Q: What does PW91 give for rock-salt ScN in Fm-3m (+2.25% shear strain between [110] and [001])?
A: The frequency of the lowest Γ-point optical mode (negative values denote imaginary frequencies) is 283.8 cm^-1.

Q: What does DFT-PBE give for B20 CoSi in P213 (-1% uniaxial strain along [001])?
A: The cell volume per atom is 10.8 Å³/atom.

Task: estimate the DFT-PBEsol result for the niobium tungsten oxide Nb$_3$WO$_8$ in Immm (under uniaxial strain of -1% in the [010] direction).
Answer: cell volume per atom 11.4 Å³/atom

In the lab, unstrained LaAlO3 (R-3c) shows a volume of 11.05 Å³/atom (diffraction).
Task: estimate the DFT-r2SCAN result for rhombohedral lanthanum aluminium oxide in R$\bar{3}$c (+1% biaxial strain parallel to (0001)).
Answer: cell volume per atom 11.0 Å³/atom

Task: estimate the DFT-PBE result for an atomically thin sheet of molybdenum niobium vanadium sulfide Mo$_3$Nb$_2$VS$_{12}$ (-3% equibiaxial in-plane strain).
Answer: N(E) within ~0.2 eV of E$_F$ 0.581 states/eV per atom, energy difference ΔE with respect to the unstrained lattice 26.36 meV/atom and mean in-plane stress (σ$_{xx}$ + σ$_{yy}$)/2 (negative in compression) -4.707 N/m

Task: estimate the DFT-PBE result for an atomically thin sheet of WTe$_2$ (tungsten(IV) telluride) (uniaxially strained in-plane by +4%, normal to a shortest lattice vector).
Answer: N(E) within ~0.2 eV of E$_F$ 0.233 states/eV per atom, energy difference ΔE with respect to the unstrained lattice 18.04 meV/atom and 2D uniaxial stress σ (positive in tension) 3.650 N/m

Task: estimate the PBE+D3 result for the lanthanum zinc tin carbide La$_6$ZnSnC$_2$ in P4/mmm.
Answer: computed E$_g$ 0.00 eV

Task: estimate the DFT-r2SCAN result for AlB2-type hafnium diboride in P6/mmm (+3% [0001] uniaxial strain, lateral dimensions fixed) (remark: without LO-TO splitting).
Answer: highest Γ-point phonon frequency 817 cm^-1

Q: What does DFT-PBEsol give for the hafnium zirconium molybdenum nitride HfZr$_3$Mo$_2$N$_6$ in P$\bar{3}$m1?
A: The N(E) within ~0.4 eV of E$_F$ is 0.418 states/eV per atom.

Task: estimate the DFT-PBEsol result for the tantalum molybdenum nitride TaMo$_2$N$_3$ in P$\bar{3}$m1 (-0.75% biaxial strain parallel to (10$\bar{1}$0)).
Answer: cell volume per atom 10.0 Å³/atom

Experimentally, CdF2 (Fm-3m) has a band gap of 8.0 eV (cubic fluorite).
Task: estimate the DFT-PBE result for fluorite CdF2 in Fm-3m.
Answer: computed E$_g$ 2.86 eV

Task: estimate the DFT-PBEsol result for the Al-Cu compound Al$_2$Cu in P$\bar{3}$m1 (-1.2% biaxial strain parallel to (0001)).
Answer: N(E) within ~0.2 eV of E$_F$ 0.225 states/eV per atom and average band velocity magnitude at E$_F$ 10.79 10⁵ m/s